Calculated properties

NaFeO$_{3}$ (space group R-3c); DFT (PBEsol) (remark: not the ground state); bulk modulus: 167 GPa
Cd$_{2}$HgMgSe$_{4}$ (space group Pmm2); HSE06 hybrid DFT (remark: without LO-TO splitting); top optical phonon: 281 cm-1
CdHg$_{3}$STe$_{3}$ (space group R3m); DFT (PBEsol); bulk modulus: 44 GPa
HfTiMoZn (space group P4mm); r2SCAN meta-GGA; computed band gap: 0.00 eV
tetragonal barium peroxide; r2SCAN+D3(BJ); hole mass (harmonic mean over directions): 3.033 m_e
L12 VRh$_{3}$, +1.2% uniaxial strain parallel to [001]; r2SCAN meta-GGA; lowest optical phonon at the zone centre (negative if imaginary): 116.7 cm⁻¹
Pb$_{2}$TiNbO$_{6}$ (space group P4/mmm), +1% isotropic strain within the (001) plane; SCAN+rVV10; computed band gap: 0.00 eV
calcium tungstate (space group I4$_{1}$/a), +1.12% shear, axes [110] and [001]; r2SCAN meta-GGA; lowest optical phonon at the zone centre (negative if imaginary): 84.76 cm⁻¹
rock-salt cadmium sulphide, +4.5% [001] uniaxial strain, lateral dimensions fixed; HSE06 hybrid DFT; computed smallest direct gap: 2.328 eV; energy relative to the unstrained cell: 14.04 meV/atom; uniaxial stress, positive in tension: 4.476 GPa; vs lab value: unstrained CdS (P63mc): band gap 2.42 eV (bulk)
CdZnSnSe$_{4}$ (space group I-4), +1% isotropic strain within the (001) plane; PET-MAD-S 1.6 (machine-learned potential); volume: 27.7 Å³/atom
CsGaGeBrCl5 (space group P1); DFT (PBEsol); shear modulus (Hill average): 5.04 GPa; Young's modulus (Hill average): 13.60 GPa; Poisson's ratio (Hill average): 0.348; longitudinal speed of sound in a polycrystal: 2.670 km/s; transverse speed of sound in a polycrystal: 1.289 km/s
CuCrSe2 (space group R3m), at 10 GPa; DFT (PBEsol) (remark: without LO-TO splitting); top optical phonon: 319 cm-1
Al2TeS (space group R3m); DFT (PBEsol); lowest optical phonon at the zone centre (negative if imaginary): 109.4 cm⁻¹
NaYOsH$_{6}$ (space group F-43m), 12 GPa; DFT (PBEsol) (remark: without LO-TO splitting); top optical phonon: 2004 cm-1
Ni3SnN (space group Pm-3m), +3% biaxial strain in the (111) plane; BLYP; density of states within about 0.2 eV of the Fermi level: 0.894 states/eV per atom; energy relative to the unstrained cell: 7.953 meV/atom; mean in-plane stress, positive in tension: 3.511 GPa
TaSnS2Se2 (space group C2/m); r2SCAN+rVV10; volume: 22.5 Å³/atom
Nb3CuAu2Zn6 (space group Cmmm), -2.4% uniaxial strain along [010]; CHGNet 0.3.0 (machine-learned potential); energy relative to the unstrained cell: 0.831 meV/atom; uniaxial stress, positive in tension: -0.636 GPa
Na$_{3}$GaP$_{2}$O$_{8}$ (space group C2/m); DFT (PBEsol); volume: 11.1 Å³/atom; vs lab value: Na3GaP2O8 (P-1): volume 12.20 Å³/atom (293 K, diffraction)
Co$_{4}$Zn (space group I4/m), 16 GPa; DFT (PBEsol); lowest optical phonon at the zone centre (negative if imaginary): 201.7 cm⁻¹
L11 CuNi; EAM (force field); highest zone-centre vibration of the computed cell: 306.4 cm⁻¹
La$_{2}$RuLi$_{3}$ (space group R-3m), constrained to the La$_{2}$RuZn$_{3}$ lattice; r2SCAN meta-GGA; density of states within about 0.2 eV of the Fermi level: 0.712 states/eV per atom; Drude plasma energy (mean over directions): 3.415 eV; Drude plasma energy (in the basal plane): 3.544 eV; Drude plasma energy (along c): 3.141 eV; resistivity times mean free path, ρλ (mean over directions): 14.67 10⁻¹⁶ Ω m²; resistivity times mean free path, ρλ (in the basal plane): 13.09 10⁻¹⁶ Ω m²
arsenic selenide (space group P-3m1), +2.4% biaxial (0001) strain at constant perpendicular cell length; HSE06+D3; mean distance to the nearest neighbour: 2.658 Å; shortest distance from Se to its first shell of neighbours: 2.622 Å; longest distance from Se to its first shell of neighbours: 2.799 Å
Sn$_{3}$TeSe$_{5}$ (space group R3), +1.5% biaxial (0001) strain at constant perpendicular cell length; rVV10 (remark: without LO-TO splitting); top optical phonon: 202 cm-1
Ca$_{2}$Ni$_{3}$ (space group P-3m1); HSE06 hybrid DFT; bulk modulus: 42 GPa